Computed values

[PBEsol] trigonal InGaAlN₃ [P3m1, no. 156]: volume = 12.4 Å3/atom
[PBE] rhombohedral perovskite CsGeI₃: volume = 45.2 Å3/atom [experimental value: volume = 42.79 Å³/atom (293 K, diffraction)]
[PBEsol] CaF2-type PtGa₂: volume = 17.3 Å3/atom [experimental value: volume = 17.21 Å³/atom (diffraction)]
[PBE] InGa3Al2N6 [Cm], +2% uniaxial strain along [010]: volume = 12.2 Å3/atom
[PBE] monoclinic Sc₂InN₃ [C2/m, no. 12], +0.8% biaxial strain parallel to (001): volume = 12.1 Å3/atom
[PET-OMat-S (machine-learned potential)] trigonal CdZn₅O₆ [P3m1, no. 156], -0.5% biaxial strain parallel to (0001): volume = 13.0 Å3/atom
[PBE] orthorhombic Cu₆SnGe [Pmm2, no. 25], +1.6% axial strain in the [010] direction: volume = 13.9 Å3/atom
[Tersoff (force field)] rhombohedral Ge₃Si₂ [R3̄m, no. 166], +2.4% biaxial strain parallel to (0001): volume = 22.4 Å3/atom
[PET-MAD-S 1.6 (machine-learned potential)] As4Ga3AlN8 [P-4]: volume = 12.4 Å3/atom
[PBE] cubic Ni₃Pd [Fm3̄m, no. 225]: volume = 12.2 Å3/atom
[PBE] InGaSbAs [R3m]: volume = 30.1 Å3/atom
[r2SCAN] monoclinic AlGaNP [Pm, no. 6]: volume = 15.3 Å3/atom
[LDA] tetragonal PbSnSeTe [P4/mmm, no. 123]: volume = 29.2 Å3/atom
[SevenNet-l3i5 (machine-learned potential)] HgCdTe2 [R3m]: volume = 36.7 Å3/atom
[r2SCAN] cubic Nb₃TaN₄ [Pm3̄m, no. 221]: volume = 10.9 Å3/atom
[PBEsol] monoclinic TiSi₃O₈ [C2, no. 5], 9 GPa: volume = 11.2 Å3/atom
[PBE] Ba2SI2 [Ibam], +3% uniaxial strain along [010]: volume = 46.3 Å3/atom
[r2SCAN] ZrWN2 [P-6], -1% biaxial strain in the (0001) plane: volume = 11.6 Å3/atom
[PET-OMat-S (machine-learned potential)] Zr3Nb3C4 [P-3m1], at 5 GPa: volume = 14.4 Å3/atom
[PBEsol] rhombohedral MgScAlO₄ [R3m, no. 160], 8 GPa: volume = 10.3 Å3/atom
[PBE] LaTiSbO6 [P312]: volume = 13.9 Å3/atom
[PBEsol] orthorhombic CuSbF₄ [Cmmm, no. 65], 3 GPa: volume = 14.1 Å3/atom
[optB88-vdW] monoclinic Pt₂SSeTe₂ [Pm, no. 6], -2% biaxial strain parallel to (001): volume = 22.7 Å3/atom
[WC] cubic Sr₂TiPbO₆ [Fm3̄m, no. 225]: volume = 13.5 Å3/atom